Calculated properties

Au2SbCuIn2 (space group P-4m2) / PBEsol+SOC (remark: doubtful: it includes the strain energy of another functional's geometry) / ΔH_f: -0.03 eV atom⁻¹
ScZn2Ga (space group P4/mmm) / DFT-HSE06 (remark: doubtful: it includes the strain energy of another functional's geometry) / ΔH_f: -0.39 eV atom⁻¹
nickel titanium (space group P4/nmm) / MS-B86bl / volume: 13.5 Å^3/atom; vs experiment: TiNi (P21/m): volume = 13.64 Å³/atom (diffraction)
gallium(II) sulfide (space group R-3m), +2.25% shear, axes [1-100] and [0001] / r2SCAN+D3(BJ) / mean nearest-neighbour (NN) spacing: 2.328 Å / d_min(S–first shell): 2.328 Å / maximum first-shell S–neighbour separation r_max: 2.329 Å
Al5P3BiSb (space group R3m) / HISS / volume: 23.9 Å^3/atom
Zn2GeSiAs4 (space group I-42m) / DFT-HSE06 / calculated band gap: 0.43 eV
tantalum hemicarbide (space group Fd-3m) / DFT-HSE06 / electronic DOS in a window of about ±0.4 eV centered on the Fermi energy: 0.594 states/eV per atom
ZrNi6Al (space group P4/mmm), pressure: 16 GPa / DFT (LDA) / volume: 10.7 Å^3/atom
BaIr2Sn2 (space group I4/mmm) / r2SCAN+rVV10 / electronic DOS in a window of about ±0.2 eV centered on the Fermi energy: 0.295 states/eV per atom
MoZn6 (space group Fm-3m) / vdW-DF-cx / volume: 15.4 Å^3/atom
Hg2BC2 (space group I4/mmm) / HSE12 / lowest optical phonon frequency at Γ (imaginary shown as negative): 49.56 cm⁻¹
Eu2Rh4AsP3 (space group Amm2) / HSEsol / spin polarization near the Fermi level: 20.40 % / largest local spin magnetic moment μ_spin: 6.874 μB
ScGaAl2N4 (space group P2/m) / DFT-PBEsol (remark: without LO-TO splitting) / highest Γ-point phonon frequency: 715 cm⁻¹
Sn2PtS3Se3 (space group P3m1), under uniaxial strain of +2.4% in the [0001] direction / HSE06+D3(BJ) / volume: 21.9 Å^3/atom
Ti4WC4 (space group I4/m) / GFN1-xTB (tight binding) / bulk modulus B_0: 255 GPa
CeScSi (space group I4/mmm) / DFT-PBEsol / electronic DOS in a window of about ±0.2 eV centered on the Fermi energy: 3.100 states/eV per atom / spin polarization near the Fermi level: 50.59 % / largest local spin magnetic moment μ_spin: 0.689 μB; vs experiment: CeScSi (P-1): ordered moment = 1.51 μB (for Ce, 1.5 K, neutron powder diffraction)
Ca2LaNbO6 (space group R-3) / DFT-HSE06 / calculated band gap: 4.92 eV
PtAg5 (space group P-62m) / DFT-HSE06 / calculated band gap: 0.00 eV
ZrNiAgAl (space group P-3m1) / DFT-HSE06 (remark: without LO-TO splitting) / highest Γ-point phonon frequency: 322 cm⁻¹
ReIr5 (space group Cmmm), -1.5% (001) biaxial strain / DFT-r2SCAN (remark: without LO-TO splitting) / highest Γ-point phonon frequency: 217 cm⁻¹
ZrPtS3Te (space group P3m1) / rVV10 / volume: 23.2 Å^3/atom
ZrIn2Al (space group I4/mmm), on the lattice of ZrIn2Ga / DFT-HSE06 / electronic DOS in a window of about ±0.2 eV centered on the Fermi energy: 0.258 states/eV per atom / avg. Fermi velocity v_F: 8.235 10⁵ m/s
Co2AlSi (space group Fm-3m), +1.6% biaxial strain in (110), no Poisson relaxation / DFT-PBEsol (remark: without LO-TO splitting) / highest Γ-point phonon frequency: 360 cm⁻¹
Ra2MgF6 (space group I4/mmm) / DFT-HSE06 / calculated direct band gap: 8.542 eV
Ge8Si7C (space group R3m) / DFT-PBEsol / ΔH_f: 0.18 eV atom⁻¹
CsInS2 (space group I-4m2) / DFT (LDA) / ΔH_f: -1.15 eV atom⁻¹
Sr2AuP (space group R3m) / AM05 (remark: doubtful: it includes the strain energy of another functional's geometry) / ΔH_f: -0.79 eV atom⁻¹
ordered PbGe0.25Sn0.75 (space group Cmm2), under uniaxial strain of +1.2% in the [001] direction / PET-MAD-S 1.6 (machine-learned potential) (remark: without LO-TO splitting) / highest Γ-point phonon frequency: 199 cm⁻¹
Ti2PtNiSi2 (space group Pmn21) / DFT-PBEsol (remark: without LO-TO splitting) / highest Γ-point phonon frequency: 448 cm⁻¹
ordered RbCl0.25Br0.75 (space group Pm-3m) / vdW-DF2 / bulk modulus B_0: 15 GPa
tin (space group Cmcm) / DFT-r2SCAN (remark: doubtful: the gap is so narrow that the bands may be crossed or inverted) / calculated direct band gap: 0.220 eV; vs experiment: Sn (α (gray tin), Fd-3m): band gap = 0.0 eV (zero-gap)
CaLaS2F (space group P4/nmm) / r2SCAN+SOC / calculated band gap: 0.51 eV